Calculated properties

formula & symmetry & functional & remark & cell volume per atom [A^3/atom] & experiment \\
\hline
Ge$_3$C$_5$ & No. 8 & PET-OMAD-S+D3(BJ) (machine-learned potential) & - & 10.1 & - \\
C$_{16}$N$_8$H$_{48}$Br$_3$Cl & No. 1 & DFT-r2SCAN & - & 9.0 & - \\
Cu$_2$Ag$_2$TeO$_6$ & No. 12 & DFT-PBEsol & not the ground state & 13.8 & - \\
rutile SnO2 & P42/mnm & DFT-HSE06 & - & 12.0 & volume = 11.92 Å³/atom (diffraction) \\
Al$_3$PdSr$_3$Ge$_2$ & No. 189 & DFT (LDA) & - & 21.8 & - \\
InBi$_2$SbTe$_6$ & No. 44 & MACE-MPA-0 (machine-learned potential) & - & 33.6 & - \\
V3Te4Se2 & Cm & rev-vdW-DF2 & - & 22.8 & - \\
Pt$_5$Fe$_4$V & No. 123 & SevenNet-l3i5 (machine-learned potential) & - & 14.0 & - \\
ZnGeSbAs & No. 24 & DFT-HSE06 & - & 25.5 & - \\
Co$_5$Fe$_3$ & No. 139 & MEAM (force field) & doubtful: it relaxed to a cell whose proportions differ from the given one's by over 8% & 11.5 & - \\
La$_3$Ba & No. 123 & r²SCAN+SOC & - & 41.8 & - \\
CeTeCl & No. 129 & DFT-PBEsol & - & 26.2 & - \\
Hg$_4$CdSSe$_4$ & No. 44 & Stillinger-Weber (force field) & - & 27.4 & - \\
Ga$_3$In$_5$Te$_2$Se$_6$ & No. 8 & rVV10 & - & 30.4 & - \\
Hf4PdPtNi2Si4 & Pm & DFT-PBEsol & - & 17.0 & - \\
Ru$_7$Nb$_6$ & No. 166 & SevenNet-l3i5 (machine-learned potential) & - & 16.0 & - \\
BaCF & No. 12 & DFT-PBEsol & - & 20.8 & - \\
BiSb$_7$O$_4$S$_8$ & No. 107 & rev-vdW-DF2 & - & 20.3 & - \\
Sn$_3$Se$_4$ & No. 12 & SevenNet-0 (machine-learned potential) & - & 29.0 & - \\
BiAgSrSe$_3$ & No. 11 & DFT-r2SCAN & - & 27.6 & - \\
Fe$_2$Zr$_2$Sc$_2$Si$_3$Ge & No. 8 & DFT-PBEsol & - & 15.9 & - \\
Cu4SiGeTe6 & Cm & DFT-r2SCAN & - & 26.4 & - \\
Ti2Ni2Ga & P4/mbm & DFT-r2SCAN & - & 13.6 & - \\
NbTaK$_2$O$_6$ & No. 225 & SevenNet-l3i5 (machine-learned potential) & - & 13.2 & - \\